Calculated properties

Compound; Space group; Case; Method; Result; experiment
Mg2ZnTe3; No. 36; start: HSE06; G₀W₀@HSE06; "minimum direct energy gap E_g from HSE06-based G₀W₀ 3.73 eV; G0W0 offset of the lowest direct gap above the band gap (HSE06 starting point) 0.00 eV"; -
B2 ScRu; Pm-3m; -; r²SCAN; ΔH_f -0.56 eV/atom; formation enthalpy = -89 kJ/mol, or -0.461 eV per atom (give or take 0.023, by direct synthesis calorimetry)
Fe3Pd4Cu; No. 123; (103) face; r²SCAN; workfunction 4.60 eV; -
rock-salt HfN; Fm-3m; compare: structure; DFT-LDA; "volume in the local-density approximation 11.15 A^3/atom; LDA formation energy -2.106 eV/atom"; volume = 11.53 Å³/atom (diffraction), formation enthalpy = -88.24 kcal/mol (cubic)
Mn3Fe26; No. 160; -; PBEsol+DMFT at 600 K with a fixed double counting; "magnetic-ion share of the DMFT DOS at the gap edge where that share is smaller (0 if gapless or if a wide band sets the gap) 0.00 %; average long-lived magnetic moment of the Mn atoms from DMFT 1.11 μ_B"; -
SmCrTeO6; P-31c; -; r²SCAN, at 300 K with vibrations; r2SCAN volume at 300 K including vibrational effects 12.82 A^3/atom; -
BaGa2GeS6; P1; -; HSE; computed energy gap 3.90 eV; BaGa2GeS6 (alloy, R3): band gap = 3.23 eV
Zn2Si2As3P; C2; (11-1) surface; r²SCAN; surface energy per unit area 0.81 J m-2; -
MgSnP2; No. 122; -; a fit to the RPA's screening (on r²SCAN's bands); reciprocal screening length 1.16 Å⁻¹; -
Sc2Ir6C; No. 225; -; r²SCAN; "D_calc 16.39 g/cm3; decomposition energy (negative if stable) -72 meV/atom; E_coh per atom 7.15 eV/atom; density of states at the Fermi level 0.32 per eV per atom"; -
KNi2S2; I4/mmm; no spin; r²SCAN; "D_calc 4.11 g/cm3; E_coh per atom 3.92 eV/atom; density of states at the Fermi level 1.198 per eV per atom"; -
SrZrN2; No. 166; -; derived from r²SCAN and from AFQMC on cohesion (with the RPA's size correction); volume-normalised AFQMC cohesive energy 0.4076 eV/Å³; -